* LiTlCl2 in Cmcm: SevenNet-l3i5 (machine-learned potential) average volume per atom 26.8 Å³/atom
* Ce2N2Se in P-3m1, under biaxial strain of -1% in the (0001) plane: PBEsol average volume per atom 17.9 Å³/atom
* SnGe8C in R3m: LDA average volume per atom 21.5 Å³/atom
* ordered HfSn0.5Si0.5O4 in Cmm2: PBEsol average volume per atom 11.2 Å³/atom
* Cu6SnWSe7S in R3m: HSE06 average volume per atom 22.5 Å³/atom
* GaB3N4 in P-43m: PBEsol average volume per atom 7.1 Å³/atom
* GaN in P42/mnm: MACE-MPA-0 (machine-learned potential) average volume per atom 12.1 Å³/atom; vs observed: GaN (P63mc): volume = 11.52 Å³/atom (diffraction)
* Zr3Pt2RuZn3 in P-62m: PBEsol average volume per atom 16.7 Å³/atom
* Ag5Si in Amm2: r²SCAN average volume per atom 16.8 Å³/atom
* HgGaBr4 in P-1, at 3 GPa: rVV10 average volume per atom 27.6 Å³/atom
* TiNb2Sb in P42/mmc: HSE06 average volume per atom 17.9 Å³/atom
* Rh3PtGa2 in P2/m: r2SCAN+SOC average volume per atom 14.0 Å³/atom
* ordered Sr0.5Ca0.5O2 in P2/c: SCAN+rVV10 average volume per atom 13.7 Å³/atom
* Sn2Ge3C in Cm: r²SCAN average volume per atom 22.1 Å³/atom
* Ca6ZrO8 in Fm-3m: r²SCAN average volume per atom 14.5 Å³/atom
* GeSi8C in R3m: PBEsol average volume per atom 18.3 Å³/atom
* ordered Hf0.5Ti0.5Ge in P2/m: PBEsol average volume per atom 16.9 Å³/atom
* Zn6SeSTe4 in I222, -0.8% biaxial strain in the (010) plane: r²SCAN average volume per atom 23.4 Å³/atom
* Nb3Pt4 in I4/mmm: HISS average volume per atom 16.3 Å³/atom
* BaTe in P63/mmc: PET-OMAD-S (machine-learned potential) average volume per atom 41.7 Å³/atom; vs observed: BaTe (Fm-3m): volume = 42.62 Å³/atom (diffraction)
* CaMg6Y in P4/mmm: PBEsol average volume per atom 25.6 Å³/atom
* Na7TaO6 in R3: PBEsol average volume per atom 13.0 Å³/atom
* Ti3NbCN3 in Pmm2: r²SCAN average volume per atom 10.0 Å³/atom
* MoCuPt in I4mm: PBEsol average volume per atom 13.8 Å³/atom
* ordered ZrW0.5Mo1.5N3 in P312: HSE06 average volume per atom 10.5 Å³/atom
* IrPdCuGa in F-43m, under biaxial strain of +2% in the (001) plane: PBEsol average volume per atom 13.5 Å³/atom
* HfCdZn in P4/nmm: vdW-DF-cx average volume per atom 18.4 Å³/atom
* SeO2 in P212121: PET-OMAD-S (machine-learned potential) average volume per atom 14.8 Å³/atom; vs observed: SeO2 (P42/mbc): volume = 14.65 Å³/atom (173 K, diffraction)
* Sr2Sn in Fm-3m: r²SCAN average volume per atom 42.9 Å³/atom; vs observed: Sr2Sn (Pnma): volume = 37.94 Å³/atom (diffraction)
* hexagonal Na3P: HSE06 average volume per atom 23.0 Å³/atom; vs observed: volume = 23.32 Å³/atom (165 K, diffraction)
* MgPt6Cu in Fm-3m: rSCAN average volume per atom 14.8 Å³/atom
* RbF2 in I4/mmm: r2SCAN+SOC average volume per atom 18.7 Å³/atom